First-principles data

We ran DFT (PBE) on CrTi2MoO8 (No. 44) and found that its calculated smallest direct gap is 0.39 eV.

We ran HSE06 hybrid DFT on Li2YCuAs2 (No. 156) and found that its calculated smallest direct gap is 1.58 eV.

When CuNiGa4S8 (No. 81) is calculated with r2SCAN meta-GGA, the calculated smallest direct gap is 0.45 eV.

We ran r2SCAN meta-GGA on distrontium stannate (Sr2SnO4) (No. 138) and found that its calculated smallest direct gap is 3.62 eV. In experiments on Sr2SnO4 (Cmce), the optical gap is 4.6 eV (roughly, at an unstated temperature, by optical absorption).

When Si4B28O29S14 (No. 1) is calculated with r2SCAN+rVV10, the calculated smallest direct gap is 3.48 eV.

When RbPdCrF6 (F-43m) is calculated with r2SCAN meta-GGA, the calculated smallest direct gap is 2.25 eV.

When LiYSiO4 (No. 82) is calculated with r2SCAN meta-GGA, the calculated smallest direct gap is 5.57 eV.

When Bi2TeSe2 (No. 62) is calculated with HSE06 hybrid DFT, the calculated smallest direct gap is 1.20 eV. Experiment gives Bi2TeSe2 (alloy, R-3m) a band gap of 0.25 eV (ARPES at 10-80 K).

When CrMoF6 (No. 14) is calculated with r2SCAN meta-GGA, the calculated smallest direct gap is 1.25 eV.

When LiBaAs (No. 187) is calculated with HSE06 hybrid DFT, the calculated smallest direct gap is 1.22 eV.

We ran HSE06 hybrid DFT on K4BaF6 (No. 12) and found that its calculated smallest direct gap is 7.88 eV, its density is 2.79 g/cm^3 and its energy relative to the most stable decomposition products is 63 meV per atom.

We ran HSE06 hybrid DFT on Ra2MgUO6 (No. 186) and found that its calculated smallest direct gap is 4.06 eV.

We ran HSE06 hybrid DFT on Ba(N3)2 (P21/m) and found that its calculated smallest direct gap is 5.10 eV.

We ran PBE0 on KSeF5 (No. 107) and found that its calculated smallest direct gap is 7.69 eV, its density is 1.94 g/cm^3 and its energy relative to the most stable decomposition products is 39 meV per atom.

We ran r2SCAN meta-GGA on Rb2Sr2Ir2O9 (No. 164) and found that its calculated smallest direct gap is 0.65 eV.

We ran HSE06 hybrid DFT on BiHfO3F (No. 7) and found that its calculated smallest direct gap is 4.39 eV, its density is 8.90 g/cm^3 and its energy relative to the most stable decomposition products is 65 meV per atom.